KBr2Cl (R-3m) by mTASK (remark: doubtful) → directionally averaged hole effective mass (harmonic mean) 2.690 m₀
Mn3ZnN antiperovskite by r²SCAN (remark: doubtful: two programs disagree under PBEsol) → mean atomic volume 12.3 Å³/atom [experiment: volume 11.88 Å³/atom (diffraction)]
CsBaCO3F (P-6m2) by PBEsol → shear modulus (VRH average) 17.09 GPa, E_Hill 45.02 GPa, C11 70.85 GPa, C12 34.02 GPa, C13 20.65 GPa
MgGeO3 (P21/m), +3.6% biaxial strain in the (001) plane by HSE06+D3 → calculated band-gap energy 4.84 eV [experiment: unstrained MgGeO3 (Pbca): optical gap 5.68 eV (polycrystal, 295 K, diffuse reflectance)]
Lu3ScSe3O4 (Amm2) by SevenNet-l3i5 (machine-learned potential) → shear modulus (VRH average) 38.69 GPa, E_Hill 100.4 GPa, Poisson's ratio (Hill) 0.298, longitudinal sound velocity vl (polycrystalline) 4.138 km s⁻¹, transverse acoustic velocity vT in polycrystalline form 2.220 km s⁻¹, Debye temperature ΘD from the average sound velocity 288.5 K
L12 Pd3Au by MACE-MPA-0 (machine-learned potential) → ΔEf -0.05 eV atom⁻¹
Zn3Al (Pm-3m) by vdW-DF3-opt2 → D(E) averaged from about 0.4 eV below to about 0.4 eV above EF 0.311 states/eV per atom
In2GaAl2As5 (I-4m2) by PET-MAD-S 1.6 (machine-learned potential) → ΔEf -0.47 eV atom⁻¹
Sc5Pd (C2/m) by HSE06 → calculated band-gap energy 0.00 eV
NbTiCN (P-6m2), with the lattice vectors of NbMoCN by r²SCAN → mean NN distance 2.200 Å, mean Ti-site bond distance (CN = 6) 2.168 Å
W2TaMo3 (P4mm), with the lattice vectors of Ti2TaMo3 by HSE06 → calculated band-gap energy 0.00 eV
Mg3CdO4 (Imm2) by r²SCAN (remark: without LO-TO splitting) → highest optical phonon frequency at Γ 611 cm^-1